{"compound": "Mg2Sc2Zn", "space_group": "I4/mmm", "method": "SCAN+rVV10", "N(E) within ~0.4 eV of E_F [states/eV per atom]": 0.801}
{"compound": "NaNO3", "space_group": "R32", "method": "RPA@r2SCAN", "remark": "doubtful: it includes the strain energy of another functional's geometry", "E_form [eV per atom]": -0.9, "expt.": "NaNO3 (R-3c): formation enthalpy = -467 kJ/mol (298 K)"}
{"compound": "BaZrO3", "space_group": "I4/mcm", "method": "PBE0", "calculated bandgap [eV]": 5.5, "expt.": "BaZrO3 (Pm-3m): band gap = 5.1 eV (powder, UV-vis diffuse reflectance)"}
{"compound": "CaHfN2", "space_group": "P4/nmm", "method": "PBEsol", "remark": "doubtful", "electron band mass [m_0]": 0.32}
{"compound": "InYTe2", "space_group": "R3m", "method": "r2SCAN", "remark": "without LO-TO splitting", "maximum zone-center phonon frequency (no LO-TO splitting) [1/cm]": 176}
{"compound": "ZrOSe", "space_group": "P4/nmm", "method": "HISS+SOC", "average volume per atom [Å^3/atom]": 15}
{"compound": "Al2CS", "space_group": "P-4m2", "method": "PBEsol", "elastic stiffness constant C13 [GPa]": 82.51, "elastic stiffness constant C33 [GPa]": 188.4, "elastic stiffness constant C44 [GPa]": 82.37, "Poisson's ratio (Voigt–Reuss–Hill average)": 0.263, "longitudinal wave velocity of the polycrystalline aggregate [km/s]": 8.778, "transverse sound velocity v_t of the polycrystalline aggregate [km/s]": 4.978}
{"compound": "BaPd2Si", "space_group": "R-3m", "method": "SevenNet-l3i5 (machine-learned potential)", "remark": "without LO-TO splitting", "maximum zone-center phonon frequency (no LO-TO splitting) [1/cm]": 286}
{"compound": "CuHg2GaS4", "space_group": "I-4", "method": "HSE06", "calculated bandgap [eV]": 1.0}
{"compound": "Nb6V", "space_group": "C2/m", "method": "r2SCAN+rVV10", "N(E) within ~0.2 eV of E_F [states/eV per atom]": 1.490}
{"compound": "BeCdSi2As4", "space_group": "I-4", "system": "-0.75% axial strain in the [001] direction", "method": "PET-OMAD-S (machine-learned potential)", "average volume per atom [Å^3/atom]": 21}
{"compound": "PtGe", "space_group": "R-3m", "method": "optB88-vdW", "N(E) within ~0.2 eV of E_F [states/eV per atom]": 0.342, "mean carrier speed at the Fermi energy [10⁵ m/s]": 10.15}
{"compound": "BaSr3O4", "space_group": "Cmmm", "method": "MACE-MPA-0 (machine-learned potential)", "average volume per atom [Å^3/atom]": 19}
{"compound": "Mo", "space_group": "Pm-3n", "method": "r2SCAN", "bulk modulus [GPa]": 268, "expt.": "Mo (bcc, Im-3m): bulk modulus = 273 GPa (298 K)"}
{"compound": "HfSiO4", "space_group": "I4_1/amd", "system": "biaxially strained by +2% in the (100) plane", "method": "r2SCAN", "strain energy per atom [meV atom⁻¹]": 14.54, "average in-plane stress (tensile positive) [GPa]": 10.38}
{"compound": "xenotime-type LuPO4", "system": "under 16 GPa pressure", "method": "HSE06", "calculated bandgap [eV]": 8.7, "expt.": "LuPO4 (I41/amd) at ambient pressure: band gap = 8.27 eV (approximate value)"}
{"compound": "CdHgS2", "space_group": "I-42d", "method": "HISS", "average volume per atom [Å^3/atom]": 25}
{"compound": "B3N2As", "space_group": "P3m1", "method": "GFN1-xTB (tight binding)", "remark": "without LO-TO splitting", "maximum zone-center phonon frequency (no LO-TO splitting) [1/cm]": 1020}
{"compound": "TiAu5", "space_group": "Cmmm", "system": "under 5 GPa pressure", "method": "r2SCAN", "lowest zone-center optical phonon frequency (negative if imaginary) [1/cm]": 57.10}
{"compound": "RbNa2Ce3S6", "space_group": "C2/m", "method": "PET-OMat-S (machine-learned potential)", "Hill-averaged shear modulus G_H [GPa]": 20.99, "E_VRH [GPa]": 52.67, "frequency of the highest optical mode at Γ in the computed cell [1/cm]": 244.7, "RbCeS2–NaCeS2 mixing energy (R-3m endmembers as reference) [meV atom⁻¹]": 29.62, "Poisson's ratio (Voigt–Reuss–Hill average)": 0.255, "longitudinal wave velocity of the polycrystalline aggregate [km/s]": 4.104}
{"compound": "gray antimony (Sb)", "system": "biaxially strained by -0.5% in the (11-20) plane", "method": "r2SCAN", "length of lattice vector a [angstrom]": 4.327, "c-axis lattice parameter [angstrom]": 11.56, "ρ [g/cm³]": 6.449, "average nearest-neighbour interatomic distance [angstrom]": 2.914, "minimum distance from Sb to its nearest neighbors [angstrom]": 2.914, "longest Sb bond length in the first coordination shell [angstrom]": 2.922, "expt.": "unstrained Sb (A7, R-3m): density = 6.62 g/cm³; unstrained Sb (trigonal, R-3m): a = 4.307, c = 11.273 Å"}
{"compound": "Rh2Cd3AuZn6", "space_group": "I4mm", "method": "r2SCAN", "remark": "doubtful: the cell and its end members may not have kept one structure", "RhAu2Zn3–RhCd2Zn3 mixing energy (P4/mmm endmembers as reference) [meV atom⁻¹]": -11.67}
{"compound": "CdHgC4N4Se3S", "space_group": "P1", "method": "PBEsol", "remark": "without LO-TO splitting", "maximum zone-center phonon frequency (no LO-TO splitting) [1/cm]": 2156}
{"compound": "Mo2IrCu", "space_group": "Fmmm", "method": "HISS", "N(E) within ~0.4 eV of E_F [states/eV per atom]": 0.658, "frequency of the highest optical mode at Γ in the computed cell [1/cm]": 249.0}